First-principles data

As measured, unstrained Sb2Te3 (R-3m) has a volume of 31.24 Å³/atom (diffraction). When Sb2Te3 (Pnma) (+1.2% axial strain in the [001] direction) is calculated with PBE+D3(BJ), the volume is 31.7 Å³ per atom.
In the lab, CsGeI3 (R3m) shows a volume of 42.79 Å³/atom (293 K, diffraction). We ran PET-OMat-S (machine-learned potential) on CsGeI3 (P4/mbm) and found that its volume is 43.4 Å³ per atom.
We ran PW91 on Ge3Si2C (I-4m2) and found that its volume is 18.6 Å³ per atom.
When Mn2SSe (C2/m) (+1.6% uniaxial strain along [001]) is calculated with GGA-PBEsol, the volume is 17.3 Å³ per atom.
When Sb4AlP2As3 (I-4m2) is calculated with GGA-PBEsol, the volume is 27.4 Å³ per atom.
We ran EAM (force field) on NiAg2 (Immm) and found that its volume is 15.4 Å³ per atom.
When HgSe (F-43m) is measured, the volume is 27.98 Å³/atom (diffraction). When cinnabar-type HgSe (P3_121) is calculated with r²SCAN+D4, the volume is 26.8 Å³ per atom.
When TaW3Si8 (Pmmm) (ε_biax = +2% in the (001) plane) is calculated with SevenNet-l3i5 (machine-learned potential), the volume is 14.4 Å³ per atom.